Simulation summary

formula; space group; method; calculated band gap [eV]; lab value
Li2MgBr4; Cmmm; r2SCAN meta-GGA; 5.4; -
intermetallic YCuSn; P6_3/mmc; r2SCAN meta-GGA; 0.0; -
PtBrCl; P2_1; r2SCAN+rVV10; 0.9; -
cesium hexafluorophosphate; Fm-3m; r2SCAN0; 10.7; -
hafnia; P4_2/nmc; PBE0; 7.1; HfO2 (phase not stated): band gap = 5.8 eV (approximate)
manganese vanadium nitride MnVN2; Cmcm; r2SCAN meta-GGA; 0.0; -
potassium gold iodide KAuI3; I4/mmm; HSE06 hybrid DFT; 0.6; -
magnesium osmium hydride Mg3OsH6; Amm2; DD-r2SCANH with spin-orbit coupling; 2.5; -
LiAuF2; P42/mcm; HSE06 hybrid DFT; 2.0; -
intermetallic LaAl; Cmcm; DFT (PBE); 0.0; -
ScTi3B4N2; R-3m; DFT (PBE); 0.0; -
K5Ni2F12; P4/m; r2SCAN+U; 1.0; -
yttrium scandium selenide YScSe3; Pnma; HSE06 hybrid DFT; 2.2; -
PtSeS; P3m1; HSE06 hybrid DFT; 0.5; -
double perovskite Cs2BiCuCl6; -; DD-r2SCANH with spin-orbit coupling; 2.2; -
thallium yttrium selenide TlYSe2; P6_3/mmc; DFT-LDA; 0.6; -
sodium lithium barium fluoride NaLiBa2F6; P2_1/c; HSE06 hybrid DFT; 9.0; -
silver gallium telluride; I-42d; HSE06 hybrid DFT; 1.2; band gap = 1.32 eV
CoZnGa2; P21/c; DFT (PBE); 0.0; -
Y2AsI2; P-3m1; r2SCAN+rVV10; 0.0; -
intermetallic NaBaBi; F-43m; HSE06 hybrid DFT; 1.2; -
Rb2Ag(CN)2; P-1; HSE06 hybrid DFT; 2.8; -
HgZnSiS4; I-4; HSE06 hybrid DFT; 3.0; -
strontium zinc nitride SrZn2N2; P-3m1; r2SCAN meta-GGA; 0.9; band gap = 1.6 eV (powder)
indium monoselenide; I4/mmm; HSE06 hybrid DFT; 0.1; InSe (ε and β): band gap = 1.25 eV (298 K, direct, approximate)
iron titanium vanadium oxide FeTi2VO7; P-1; r2SCAN+U; 0.8; -
barium phosphide Ba3P14; C2; HSE06 hybrid DFT; 2.0; -
lithium beryllium silicate; I-42m; r2SCAN meta-GGA; 6.2; -
Cs2GaAlH4; Amm2; HSE06 hybrid DFT; 1.5; -
vacancy-ordered double perovskite cesium hexabromostannate; Fm-3m; r2SCAN+rVV10; 1.7; -
Na5AuBi2; C2/m; HSE06 hybrid DFT; 0.5; -
barium lanthanum sulfide BaLa2S4; I-42d; HSE06 hybrid DFT; 3.0; -